At the r²SCAN level, K₂PtAs₂ (Cmcm, No. 63) shows an energy of formation of -0.62 eV/atom. At the DD-r²SCANH with spin-orbit coupling level, Cs₂Ge₂Br₃Cl₃ (P3m1, No. 156) shows a calculated band gap of 5.07 eV. At the r²SCAN level, cubic sodium tantalum oxide shows an energy of formation of -2.87 eV/atom. In experiments on NaTaO3 (orthorhombic perovskite, Pnma), the formation enthalpy is -1378 kJ/mol (powder, 298 K, oxide melt solution calorimetry with thermochemical cycle). At the r²SCAN level, silver(I) perrhenate (P3₁21, No. 152) shows a volume of 16.9 Å³/atom. Measurements on AgReO4 (I41/a) find a volume of 14.18 Å³/atom (297 K, diffraction). At the anisotropic Eliashberg theory in PBEsol level, RaPdTl (P6̄2m, No. 189) shows a superconducting temperature by anisotropic Eliashberg theory of 1.2 K. At the r²SCAN level, Ba2NdSbO6 (R-3) shows a density of 6.68 g/cm³ and an energy above competing phases of -89 meV/atom. According to r²SCAN+rVV10, Tl₂SrO₂ (R3̄m, No. 166) has a mean electron mass of 0.28 m_e. According to r²SCAN+rVV10, from the Fermi surface, Hf3Ta3CoTe2 (P-62m) has a mean plasma frequency of 2.70 eV. At the r²SCAN+rVV10 level, Sc₂ReIn (Fm3̄m, No. 225) shows a density of 8.58 g/cm³, an energy above competing phases of 192 meV/atom, a cohesive energy of 5.04 eV/atom and a states at Fermi level of 0.45 per eV per atom. At the HSE06, of the electrons alone, at long wavelengths level, boron nitride (R3m, No. 160) shows a refractive index of 1.778 and a birefringence of 0.511. In experiments on BN (4-coordinated), the refractive index is 2.117 (at 589 nm). In experiments on BN (hexagonal layered (hBN), P63/mmc), the size of the birefringence is 0.9 (single crystal, at 250 nm, optically negative, imaging spectroscopic ellipsometry). According to r²SCAN, RaSiO₃ (Cmc2₁, No. 36) has a net moment of 0.00 μB/atom. According to r²SCAN, ScPdH₃ (Cmcm, No. 63) has a density of 5.72 g/cm³, an energy above competing phases of 50 meV/atom, a cohesive energy of 3.54 eV/atom and a states at Fermi level of 0.28 per eV per atom.